quartz-type GaAsO4, (01-12)-oriented surface by r2SCAN -> ionization potential 8.21 eV
Cd2Ge2As3N (space group C2), (1 0 1)-oriented surface by r2SCAN -> ionization potential 5.20 eV
Zn3TeSe2 (space group Cc), (0 1 0)-oriented surface by r2SCAN -> ionization potential 5.74 eV
wurtzite ZnO, (10-10)-oriented surface by r2SCAN -> ionization potential 5.87 eV [lab value: ionisation energy 8 eV ((10-10) face)]